When tetragonal Al4Co5Fe (P4/mmm, #123) is calculated with PET-OMat-S (machine-learned potential), the elastic constant C44 is 136.6 GPa, the VRH Poisson's ratio is 0.258, the polycrystalline longitudinal sound velocity is 6.821 km s⁻¹, the polycrystalline transverse sound velocity is 3.893 km s⁻¹ and the elastic Debye temperature θ_D is 568.8 K.

When rhombohedral V4HfCN4 (R3m, #160) is calculated with MACE-MPA-0 (machine-learned potential), the elastic constant C44 is 113.8 GPa, the VRH Poisson's ratio is 0.311, the polycrystalline longitudinal sound velocity is 7.062 km s⁻¹, the polycrystalline transverse sound velocity is 3.700 km s⁻¹ and the elastic Debye temperature θ_D is 583.6 K.

We ran HISS on Ti3In (P4/mmm) (remark: doubtful: the cell is unstable against strain in DFT) and found that its elastic constant C44 is 125.4 GPa, its VRH Poisson's ratio is 0.281, its polycrystalline longitudinal sound velocity is 5.964 km s⁻¹, its polycrystalline transverse sound velocity is 3.293 km s⁻¹ and its elastic Debye temperature θ_D is 418.0 K.

We ran MACE-MPA-0 (machine-learned potential) on Sc3CoAu2 (P4/mmm) and found that its elastic constant C44 is 42.47 GPa, its VRH Poisson's ratio is 0.316, its polycrystalline longitudinal sound velocity is 4.014 km s⁻¹, its polycrystalline transverse sound velocity is 2.081 km s⁻¹ and its elastic Debye temperature θ_D is 263.8 K.

When tetragonal VHf2Si2 (P4/mbm, #127) is calculated with PET-OMat-S (machine-learned potential), the elastic constant C44 is 131.1 GPa, the VRH Poisson's ratio is 0.213, the polycrystalline longitudinal sound velocity is 5.557 km s⁻¹, the polycrystalline transverse sound velocity is 3.355 km s⁻¹ and the elastic Debye temperature θ_D is 432.7 K.

When tetragonal Co2Lu2O3Se2 (I4/mmm, #139) is calculated with PET-OMat-S (machine-learned potential) (remark: not the ground state), the elastic constant C44 is 15.22 GPa, the VRH Poisson's ratio is 0.348, the polycrystalline longitudinal sound velocity is 4.039 km s⁻¹, the polycrystalline transverse sound velocity is 1.949 km s⁻¹ and the elastic Debye temperature θ_D is 260.6 K.

When tetragonal tin(IV) sulfide (SnS2) (P42/nmc, #137) is calculated with MACE-MPA-0+D3(BJ) (machine-learned potential), the elastic constant C44 is 13.47 GPa and the VRH Poisson's ratio is 0.304.

We ran PET-OMAD-S (machine-learned potential) on tetragonal Ga2TlAg3S6 (I-4, #82) (on the lattice of Ag3TlGa2Se6) and found that its elastic constant C44 is 27.07 GPa, its VRH Poisson's ratio is 0.233, its polycrystalline longitudinal sound velocity is 3.464 km s⁻¹, its polycrystalline transverse sound velocity is 2.044 km s⁻¹ and its elastic Debye temperature θ_D is 228.7 K.

When tetragonal Nb2TaBa4LiO12 (I4/mmm, #139) is calculated with MACE-MPA-0 (machine-learned potential), the elastic constant C44 is 76.74 GPa, the VRH Poisson's ratio is 0.245, the polycrystalline longitudinal sound velocity is 5.726 km s⁻¹, the polycrystalline transverse sound velocity is 3.328 km s⁻¹ and the elastic Debye temperature θ_D is 450.9 K.

We ran PET-OMAD-S (machine-learned potential) on rhombohedral WY6Se12 (R-3, #148) and found that its elastic constant C44 is 26.75 GPa, its VRH Poisson's ratio is 0.318, its polycrystalline longitudinal sound velocity is 3.838 km s⁻¹, its polycrystalline transverse sound velocity is 1.982 km s⁻¹ and its elastic Debye temperature θ_D is 224.7 K.

We ran MACE-MPA-0 (machine-learned potential) on hexagonal Zn5Sc (P6/mmm, #191) and found that its elastic constant C44 is 57.32 GPa, its VRH Poisson's ratio is 0.230, its polycrystalline longitudinal sound velocity is 4.821 km s⁻¹, its polycrystalline transverse sound velocity is 2.856 km s⁻¹ and its elastic Debye temperature θ_D is 374.1 K.

When trigonal cobalt(II) antimonate (CoSb2O6) (P-31m, #162) is calculated with N12, the elastic constant C44 is 49.55 GPa, the maximum local spin moment is 2.573 Bohr magnetons, the VRH Poisson's ratio is 0.315, the polycrystalline longitudinal sound velocity is 5.859 km s⁻¹, the polycrystalline transverse sound velocity is 3.043 km s⁻¹ and the elastic Debye temperature θ_D is 451.7 K. Experiment gives CoSb2O6 (P42/mnm) an ordered moment of 3.3 μB (for Co, give or take 0.2, extrapolated to 0 K, by neutron diffraction).